First-principles data

PBEsol gives Co2In3 (space group P-3m1) an elastic modulus C13 of 65.63 GPa, an elastic modulus C33 of 233.2 GPa, an elastic modulus C44 of 56.33 GPa, a largest on-site spin moment of 0.385 μB, a Poisson's ratio (Voigt–Reuss–Hill average) of 0.294 and a longitudinal acoustic velocity (polycrystalline average) of 4.597 km/s.

HSE06 predicts that Co2Fe3NiPt4(110) (space group Pmm2, no. 25) (film thickness 8.6 Å) has a net spin moment of 1.6 Bohr magnetons per atom.

HSE06 predicts that F6KPt(11-20) (space group R-3m, no. 166) (film thickness 11.4 Å) (remark: doubtful: it includes the strain energy of another functional's geometry) has a surface energy per unit area of 0.0 J/m2.

In experiments on bulk P0.5As0.5 (alloy, Cmce), the band gap is 0.26 eV (absorption edge from polarised infrared reflection). r2SCAN+D4 predicts that a sheet of AsP (space group P21/m) (3 layers) has a theoretical electronic band gap of 0.8 eV.

PBEsol predicts that a neutral Au vacancy (11-fold site) in Ni2AuIn2 (space group P3m1) (30-atom cell) has a mean density of states in a window of roughly ±0.4 eV centred on EF of 0.615 states/eV per atom.

Experimentally, bulk Li2O (Fm-3m) has a band gap of 8.0 eV (single crystal). vdW-DF3-opt1 predicts that the (110) surface of Li2O (space group Fm-3m) (14.6 Å film) has a theoretical electronic band gap of 3.5 eV.

LDA predicts that Co_Sn in Sb2SnTe4 (space group R-3m, no. 166) (1/4 substitution) (remark: doubtful: the moment doesn't fit the electron count, so bands are partly filled on this k-mesh) has a M_tot per cell of 2.678 μB and a largest on-site spin moment of 1.760 μB.

HSE06 predicts that Si_Ge (next to 2 Ge and 8 Hf) in Ge3Hf4Mo (space group C2/c, no. 15) (1/12 substitution) has a mean density of states in a window of roughly ±0.4 eV centred on EF of 0.361 states/eV per atom.

HSE06 predicts that Ir4NiPt3Rh6 (space group P1, no. 1) has a theoretical electronic band gap of 0.0 eV.

HSE06 gives Al substituting for In in Ni3In (space group P63/mmc) (1 in 6) a mean density of states in a window of roughly ±0.4 eV centred on EF of 0.354 states/eV per atom, a near-EF spin polarization of -31.59 % and a largest on-site spin moment of 0.711 μB.

As measured, MgO3Ti (geikielite (hexagonal), R-3) has a refractive index of 2.19 (mean index). r2SCAN gives LiNbO3-type MgO3Ti an E_onset (α = 10 μm⁻¹) of 4.010 eV, a reflectance at 589 nm of 15.76 %, a real part of the complex refractive index at 589 nm of 2.317, a k (589 nm) of 0.000, a real part of the complex refractive index at 193 nm of 2.024 and a k (193 nm) of 0.699.

r2SCAN predicts that CuF6Pt(10-10) (space group R-3, no. 148) (film thickness 5.8 Å) has a net spin moment of 0.1 Bohr magnetons per atom.